Computed values

Crystal	Space group	System	lab value	Method	Result
Cd2HgZnSe4	Cm	-0.8% biaxial strain in the (001) plane	-	r²SCAN	volume 27.2 A^3/atom
NiHfSrAs₂	I4̄m2	-	-	PET-OMat-S (machine-learned potential)	volume 21.9 A^3/atom
Hf₂La₂O₅Se₂	I4/mmm	-	-	PBEsol	electron effective mass 0.58 m_0
γ-TaNO	-	-	volume = 13.51 Å³/atom (diffraction)	r²SCAN	volume 13.4 A^3/atom